Simulation summary

Calculations on NaCrSe2 in R-3m (+0.75% uniaxial strain along [1-100]) with MACE-MPA-0 (machine-learned potential) yield a cell volume per atom of 21.3 A^3/atom. In the lab, unstrained NaCrSe2 (R-3m) shows a volume of 20.34 Å³/atom (4 K, diffraction).
Calculations on RuCoNi2Si8 in Cmmm (+2.25% biaxial strain in the (001) plane) with DFT (PBE) yield a cell volume per atom of 13.9 A^3/atom.
Calculations on rutile O$_{2}$Sn with rigid-ion Morse (force field) yield a cell volume per atom of 12.0 A^3/atom. When O2Sn (P42/mnm) is measured, the volume is 11.91 Å³/atom (diffraction).
With DFT (PBE), we obtain for BF$_{4}$Li in No. 63 (remark: doubtful) a cell volume per atom of 11.7 A^3/atom. In the lab, BF4Li (P3121) shows a volume of 12.67 Å³/atom (200 K, diffraction).
With MACE-MPA-0 (machine-learned potential), we obtain for RhCo2 in C2/m a cell volume per atom of 12.3 A^3/atom.
Calculations on CdMg$_{2}$S$_{4}$Zn in No. 166 with DFT (PBEsol) yield a cell volume per atom of 17.6 A^3/atom.
Calculations on IrLi$_{3}$N in No. 221 with DFT (PBEsol) yield a cell volume per atom of 10.9 A^3/atom.
Calculations on fluorite CaF$_{2}$ with MACE-MPA-0 (machine-learned potential) yield a cell volume per atom of 14.1 A^3/atom. In the lab, it shows a volume of 13.59 Å³/atom (diffraction).